Formula; Symmetry; System; Method; Remark; Result; experiment
HfZrO4; P-4m2; -; revPBE; -; calculated band gap 4.18 eV; -
titanium mononitride (TiN); -; -1.5% (110) biaxial strain; GFN1-xTB (tight binding); -; "energy relative to the unstrained cell 4.606 meV/atom; mean in-plane stress, positive in tension -5.939 GPa"; -
rhombohedral MgSnSb2; R3m; -; PBEsol; -; formation energy -0.06 eV/atom; -
rhombohedral TiAlO3; R3c; +3% [1-100] uniaxial strain, lateral dimensions fixed; PBEsol; doubtful; energy relative to the unstrained cell 9.356 meV/atom; -
tetragonal Mg2Mn2N; P4/mmm; -; LDA; -; magnetic moment 0.00 μB/atom; -
In2BAl3N6; Cm; -; PBEsol; -; hole mass (harmonic mean over directions) 0.620 m_e; -
monoclinic Al4GaP4Sb; Cm; -; GFN1-xTB (tight binding); -; volume 22.2 Å³/atom; -
Cd2SeS; Pmn21; +1.5% biaxial strain in the (001) plane; revPBE; -; calculated smallest direct gap 0.847 eV; -
trigonal ordered Mg0.5Zn0.5Se; P3m1; +0.8% (0001) biaxial strain; PET-MAD-S 1.6 (machine-learned potential); -; volume 24.8 Å³/atom; -
rhombohedral Li4Au2SiSn; R3m; -; MACE-MPA-0 (machine-learned potential); -; bulk modulus 66 GPa; -
GeBiInTe4; -; sheet; PBE; -; density of states within about 0.2 eV of the Fermi level 0.295 states/eV per atom; -
orthorhombic PbSrZr2O6; Cmmm; -; MS2; -; hole mass (harmonic mean over directions) 0.520 m_e; -
rhombohedral GeBi2Te4; R-3m; -; GFN1-xTB (tight binding); -; volume 28.1 Å³/atom; volume 29.61 Å³/atom (diffraction)
Cd7S5Se2; R3m; -; PBEsol; -; volume 25.7 Å³/atom; -
NbWS3Se; P3m1; +2.4% biaxial strain in the (0001) plane; rev-vdW-DF2; doubtful: the average over energy may be far from the value at the Fermi level itself, and can even change the other way; density of states within about 0.2 eV of the Fermi level 0.475 states/eV per atom; -
rhombohedral Au2In3Sb; R3m; -2.25% (0001) biaxial strain; WC; -; calculated band gap 0.00 eV; -